Computed values

## chalcopyrite ZnGeAs2 in I-42d, at 2 GPa
PBEsol results
cell volume per atom: 21.8 Å³ per atom
experimental value: ZnGeAs2 (I-42d) at ambient pressure: volume 22.40 Å³/atom (diffraction)